Simulation summary

crystal; space group; expt.; theory; near-Fermi-level density of states (DOS, window half-width ≈ 0.4 eV) [states/eV per atom]; Drude plasma energy ħω_p averaged over directions [eV]; ⟨ρλ⟩ (orientational average) [10⁻¹⁶ Ω m²]
fcc iridium; Fm-3m, no. 225; Ir (Fm-3m): product of resistivity and mean free path = 3.8 10⁻¹⁶ Ω m² (film, 295 K, by Fuchs' model, Fuchs-Sondheimer fit of resistivity against thickness); vdW-DF; 1.073; 10.16; 3.771